PrAgAs2 (Pnma): theory against experiment

### Volume
| source | value | notes |
|---|---|---|
| DFT-r2SCAN | 22.29 Å³/atom | calculated |
| r²SCAN+rVV10 | 21.95 Å³/atom | calculated |
| expt. | 21.57 Å³/atom | diffraction |